AuBiOSe [P4/nmm]; hybrid DFT (HSE06); volume 18.9 Å³ per atom
Cd5ZnS2Te4 [Cm]; DFT (r2SCAN); volume 30.5 Å³ per atom
plutonium [Fddd], +1.2% biaxial strain in the (010) plane; HISS (remark: doubtful: it relaxed to a cell whose proportions differ from the given one's by over 8%); volume 17.4 Å³ per atom; vs experiment: unstrained Pu (P21/m): volume = 20.03 Å³/atom (diffraction)
SnSiO4 [F-43m]; rigid-ion Morse (force field); volume 22.5 Å³ per atom